PET-OMAD-S (machine-learned potential) run on Ga3PO7 [R3m], +3% isotropic strain within the (0001) plane finished: volume = 11.5 Å³/atom; vs lab value: unstrained Ga3PO7 (R3m): volume = 10.98 Å³/atom (293 K, diffraction)
MACE-MPA-0 (machine-learned potential) run on BaCaTi2O6 [P4/mmm] finished: volume = 12.4 Å³/atom
MACE-MPA-0 (machine-learned potential) run on NbZrF6 [I4/mmm] finished: volume = 19.2 Å³/atom
MACE-MPA-0 (machine-learned potential) run on Al2BiScO6 [R3] finished: volume = 11.3 Å³/atom
CHGNet 0.3.0 (machine-learned potential) run on ferroelectric orthorhombic zirconium(IV) oxide, -1% isotropic strain within the (001) plane finished: volume = 11.7 Å³/atom; vs lab value: unstrained ZrO2 (Pca21): volume = 11.28 Å³/atom (diffraction)
LDA run on PbSn4Ge3 [P3m1] finished: volume = 30.4 Å³/atom
MEAM (force field) run on NiCoFeMn [Pmm2], +1.6% isotropic strain within the (001) plane finished: volume = 11.7 Å³/atom
PBE+D3(BJ) run on ordered SnS0.5Se1.5 [P3m1], -2.25% isotropic strain within the (0001) plane finished: volume = 24.2 Å³/atom
LDA run on Na3BrI2 [P4/mmm] finished: volume = 28.3 Å³/atom
PET-MAD-S 1.6+D3(BJ) (machine-learned potential) run on Ti2Ba2N3F3 [P-4m2] finished: volume = 13.6 Å³/atom
PET-OMAD-S (machine-learned potential) run on ordered Ta1.5Nb1.5Ga [Pmm2], uniaxial strain ∥ [100]: -1% finished: volume = 16.7 Å³/atom
MACE-MPA-0 (machine-learned potential) run on ordered In0.75Ga0.25P [Amm2], ordered variant in C2 finished: volume = 25.3 Å³/atom
rev-vdW-DF2 run on PtZrS2Se2 [P2/m] finished: volume = 22.2 Å³/atom
MACE-MPA-0 (machine-learned potential) run on TiP-type molybdenum monocarbide finished: volume = 10.3 Å³/atom
MACE-MPA-0 (machine-learned potential) run on 3C-aluminium nitride, uniaxial strain ∥ [111]: +1.6% finished: volume = 10.8 Å³/atom; vs lab value: unstrained AlN (P63mc): volume = 10.43 Å³/atom (diffraction)
PET-OMAD-S (machine-learned potential) run on rhombohedral Bi [R-3m] finished: volume = 34.4 Å³/atom; vs lab value: volume = 35.38 Å³/atom (diffraction)